Computed values

r2SCAN predicts that monoclinic Al<sub>3</sub>Ga<sub>2</sub>InAs<sub>4</sub>Sb<sub>2</sub> (Cm, No. 8) has a volume of 26 Å³/atom. MACE-MPA-0 (machine-learned potential) gives B20 CoSi a volume of 11 Å³/atom. TPSS gives Ca2AuPd (Fm-3m) a volume of 23 Å³/atom. r2SCAN gives tetragonal La<sub>2</sub>MgSiO<sub>6</sub> (I4/m, No. 87) ((001)-plane biaxial strain: +2.4%) a volume of 11 Å³/atom. PBEsol gives CuBi3O6 (P2/m) a volume of 14 Å³/atom. SCAN+rVV10 predicts that trigonal Sr<sub>2</sub>SH<sub>2</sub> (P-3m1, No. 164) has a volume of 21 Å³/atom. PBEsol predicts that tetragonal AlY<sub>2</sub>LaN (P4/mmm, No. 123) has a volume of 23 Å³/atom. LDA gives wurtzite AlAs (under 4 GPa pressure) a volume of 21 Å³/atom. In experiments on AlAs (F-43m) at ambient pressure, the volume is 22.67 Å³/atom (diffraction). r2SCAN+rVV10 predicts that Hf2CrIn (P4/mmm) (+1.6% uniaxial strain along [100]) has a volume of 19 Å³/atom. SCAN gives monoclinic ZrMg<sub>2</sub>O<sub>4</sub> (C2/m, No. 12) a volume of 13 Å³/atom. r2SCAN predicts that orthorhombic Sn<sub>2</sub>AgTe<sub>3</sub> (Immm, No. 71) (+3% [010] uniaxial strain) has a volume of 30 Å³/atom. HSE06 predicts that MgNb2Rh3 (P4/mmm) has a volume of 15 Å³/atom.